{"formula": "K3Mo2O6F3", "sg": "P63/mmc", "xc": "r²SCAN", "volume per atom [Å^3/atom]": 15.9}
{"formula": "orthorhombic Os3MgB4", "sg": "Cmcm", "xc": "r²SCAN", "volume per atom [Å^3/atom]": 10.5, "observed": "volume = 10.53 Å³/atom (diffraction)"}
{"formula": "cubic In6PtGe2O9", "sg": "Fm-3m", "xc": "r²SCAN", "volume per atom [Å^3/atom]": 14.3, "observed": "volume = 14.14 Å³/atom (293 K, diffraction)"}
{"formula": "monoclinic AgTeO4", "sg": "P2/m", "xc": "r2SCAN+rVV10", "volume per atom [Å^3/atom]": 13.1}
{"formula": "monoclinic NbGaCa4O8", "sg": "P21/c", "xc": "r²SCAN", "volume per atom [Å^3/atom]": 13.4, "observed": "volume = 13.39 Å³/atom (298 K, diffraction)"}
{"formula": "monoclinic In2RhBa6", "sg": "P21/c", "xc": "r²SCAN", "volume per atom [Å^3/atom]": 46.6}
{"formula": "tetragonal Al2Ir2FeMnV2", "sg": "P-4m2", "xc": "r²SCAN", "volume per atom [Å^3/atom]": 12.8}
{"formula": "FrCdCmTe3", "sg": "Cmcm", "xc": "r2SCAN+rVV10", "volume per atom [Å^3/atom]": 38.5}
{"formula": "monoclinic Ba3O2Br", "sg": "P21/m", "xc": "r2SCAN+rVV10", "volume per atom [Å^3/atom]": 33.3}
{"formula": "monoclinic PdCuAg2F6", "sg": "P21/c", "xc": "r²SCAN", "volume per atom [Å^3/atom]": 13.2}
{"formula": "rhombohedral AgTl3Rb4Br8", "sg": "R-3m", "xc": "r2SCAN+rVV10", "volume per atom [Å^3/atom]": 36.1}
{"formula": "BaSr7CoFe7O24", "sg": "R3m", "xc": "r2SCAN+U", "volume per atom [Å^3/atom]": 11.5}
{"formula": "K3NaZn2Sn2", "sg": "Pm", "xc": "r²SCAN", "volume per atom [Å^3/atom]": 33.3}
{"formula": "Mg2In2Bi", "sg": "P4/mbm", "xc": "r2SCAN+rVV10", "volume per atom [Å^3/atom]": 24.8}
{"formula": "rhombohedral PtIr", "sg": "R-3m", "xc": "r²SCAN", "volume per atom [Å^3/atom]": 14.8}
{"formula": "orthorhombic Ti3CS", "sg": "Cmcm", "xc": "r²SCAN", "volume per atom [Å^3/atom]": 12.9}
{"formula": "Ca2Rh3PtAs4", "sg": "P-4m2", "xc": "r²SCAN", "volume per atom [Å^3/atom]": 18.2}
{"formula": "monoclinic VAg3S4", "sg": "C2/c", "xc": "r²SCAN", "volume per atom [Å^3/atom]": 22.1}
{"formula": "C13H9BrN2O2", "sg": "P21", "xc": "r2SCAN+rVV10", "volume per atom [Å^3/atom]": 10.1}
{"formula": "rhombohedral Al8HfSc3", "sg": "R3m", "xc": "r²SCAN", "volume per atom [Å^3/atom]": 17.7}
{"formula": "monoclinic Ag2CrO6P", "sg": "C2/m", "xc": "r2SCAN+U", "volume per atom [Å^3/atom]": 12.2}
{"formula": "K2CeCuCl8", "sg": "P-1", "xc": "r2SCAN+rVV10", "volume per atom [Å^3/atom]": 28.1}
{"formula": "orthorhombic Rh2Fe", "sg": "Cmmm", "xc": "r²SCAN", "volume per atom [Å^3/atom]": 13.4}
{"formula": "tetragonal MoNa2F6", "sg": "P42/mnm", "xc": "r2SCAN+U", "volume per atom [Å^3/atom]": 14.1}